{"compound": "HfW4NbC6", "space_group": "No. 156", "method": "LDA (VWN)", "calculated band-gap energy [eV]": 0.00}
{"compound": "SnWO5", "space_group": "No. 9", "system": "uniaxial [010] strain of -1%", "method": "DFT (PBEsol)", "calculated band-gap energy [eV]": 1.66}
{"compound": "HfSi3O8", "space_group": "C2", "method": "mBJ", "calculated band-gap energy [eV]": 8.01}
{"compound": "LuLaRu6Si4", "space_group": "No. 191", "system": "at 1.5 GPa", "method": "PW91", "calculated band-gap energy [eV]": 0.00}
{"compound": "SrFeCO2", "space_group": "No. 123", "system": "uniaxial [001] strain of +1.5%", "method": "DFT (PBE)", "calculated band-gap energy [eV]": 0.00}
{"compound": "VSSe", "space_group": "No. 156", "method": "r2SCAN+rVV10", "calculated band-gap energy [eV]": 0.00}
{"compound": "YGa3Al4N8", "space_group": "No. 6", "method": "HSE06@PBE", "calculated band-gap energy [eV]": 3.61}
{"compound": "MoCo2Al", "space_group": "No. 123", "method": "DFT (PBEsol)", "calculated band-gap energy [eV]": 0.00}
{"compound": "Ga2AlAs3", "space_group": "No. 156", "system": "ε_biax = -0.75% in the (0001) plane", "method": "PBE0@PBE", "calculated band-gap energy [eV]": 2.29}
{"compound": "Pb2BiTaO6", "space_group": "R-3", "system": "-1% uniaxial strain along [11-20]", "method": "HSE06@PBE", "calculated band-gap energy [eV]": 2.93}
{"compound": "ordered In0.75Al0.25P", "space_group": "No. 160", "system": "ε_biax = +2% in the (0001) plane", "measured": "In0.75Al0.25P (alloy, P63mc): band gap = 2.05 eV (nanostructure, 300 K, cathodoluminescence)", "method": "DFT (PBEsol)", "calculated band-gap energy [eV]": 0.87}
{"compound": "ZnCdGeO3", "space_group": "P4mm", "method": "rev-vdW-DF2", "calculated band-gap energy [eV]": 0.00}